Computed values

non-SCC DFTB (tight binding) run on silicon carbide (10-10) in P6_3/mmc, slab thickness = 7.5 Å finished: specific surface energy = 1.5 J m-2; vs lab value: SiC (hexagonal, P63mc): mean surface energy = 3 J/m²
DFT-LDA run on InAs, (110) film, about 11 Å thick, with N for the outermost As finished: work function = 4.9 eV
GGA-PBE run on RuNiAl2 (1 1 0) in P4/mmm, slab thickness = 6.3 Å finished: D(E) averaged from about 0.2 eV below to about 0.2 eV above EF = 0.487 states/eV per atom
GGA-PBE run on Bi3As5 in R3m finished: lattice parameter along the a axis = 8.286 Å, unit cell dimension c = 11.21 Å
PW91 run on KNaLa2Sn4O12 in Pmm2 finished: CBM effective mass = 0.18 m_e
PW91 run on Cd2HgTe3 in P3m1 finished: calculated energy gap between occupied and unoccupied states = 0.053 eV
PBE+D3(BJ) run on Zr2WMoS8 in P3m1 finished: D(E) averaged from about 0.4 eV below to about 0.4 eV above EF = 0.157 states/eV per atom
GGA-PBEsol run on Ti6CN5 in P-1 finished: D(E) averaged from about 0.4 eV below to about 0.4 eV above EF = 0.377 states/eV per atom
GGA-PBE run on TiCl3, sheet finished: ionization potential = 5.2 eV
r2SCAN meta-GGA run on FePTe3, sheet finished: CBM depth below vacuum = 4.7 eV
GGA-PBE run on TiSi3C4 in P3m1 finished: direction-averaged hole mass mh (harmonic mean) = 0.719 m_e, G_Hill = 96.92 GPa, E_VRH = 249.5 GPa, elastic constant C11 = 402.5 GPa, elastic constant C12 = 103.5 GPa
PBE+D3(BJ) run on mercury telluride in F-43m (remark: doubtful) finished: G_Hill = 5.10 GPa, E_VRH = 14.79 GPa, elastic constant C11 = 50.54 GPa, elastic constant C44 = 11.70 GPa, isotropic aggregate VS = 0.797 km/s, Debye temperature from elastic wave velocities = 83.53 K; vs lab value: shear modulus = 14.7 GPa, Young's modulus = 39.4 GPa (290 K, Hill average from single-crystal stiffnesses), C11 = 53.6 GPa (zinc blende, 300 K), C44 = 21.16 GPa (single crystal, 290 K, ultrasonic), Debye temperature = 138 K
PBEsol+D3 run on In2GaAl2P5 in Cm, neutral vacancy on the P sublattice (site 1 of 5), 30-atom supercell (remark: doubtful) finished: net μ_spin per cell = 0.001 μ_B, maximum atom-resolved spin moment = 0.000 μ_B
HSE06@PBE run on ordered K0.8Na0.2Cl (0 1 0) in Immm, slab thickness = 6.2 Å finished: calculated VBM–CBM gap = 6.1 eV
GGA-PBE run on LaAuAl3 in I4mm finished: D(E) averaged from about 0.2 eV below to about 0.2 eV above EF = 0.258 states/eV per atom
GGA-PBE run on Si2C3 in I-4m2, substitutional F impurity at the C site (site 4 of 4), 1 in every 30 substituted finished: lattice parameter along the a axis = 2.964 Å, unit cell dimension c = 21.86 Å, doped-site bond distance d_avg, averaged over the 4 nearest neighbours = 2.154 Å, relative change in volume per atom = 0.568 %
GGA-PBEsol run on Ti2NbVO8 in P1 finished: total magnetic moment per atom = 0.2 μB per atom
GGA-PBEsol run on face-centered cubic magnesium (0 0 1), slab thickness = 6.8 Å (remark: doubtful: it includes the strain energy of another functional's geometry) finished: specific surface energy = 0.8 J m-2; vs lab value: Mg (P63/mmc): mean surface energy = 0.79 J/m²
r2SCAN meta-GGA run on AlN in Fm-3m, (001) surface, 10.1 Å film finished: ionization potential = 4.9 eV; vs lab value: AlN (P63mc): ionisation energy = 9.5 eV (air-exposed epitaxial film, unchanged after sputter and anneal, synchrotron ARUPS)
GGA-PBE run on ordered Sn0.2Ge0.8 in Imm2, substitutional As impurity at the Ge site (site 5 of 5), with 12.5% arsenic finished: D(E) averaged from about 0.4 eV below to about 0.4 eV above EF = 0.214 states/eV per atom
GGA-PBEsol run on InGaAl2Se6 in R3, neutral In interstitial, 30-atom cell (remark: doubtful) finished: net μ_spin per cell = 0.157 μ_B, maximum atom-resolved spin moment = 0.014 μ_B
r2SCAN+D3(BJ) run on bismuth tellurochloride in P6_3mc, two-dimensional (2D) nanosheet, 1 ML (remark: doubtful) finished: CBM depth below vacuum = 4.9 eV
GGA-PBE run on PbSnSSe (11-20) in R3m, slab thickness = 8.4 Å finished: CBM depth below vacuum = 3.5 eV
HSE06 hybrid DFT run on ReSTe (0 0 1) in F-43m, slab thickness = 15.3 Å finished: work function = 4.8 eV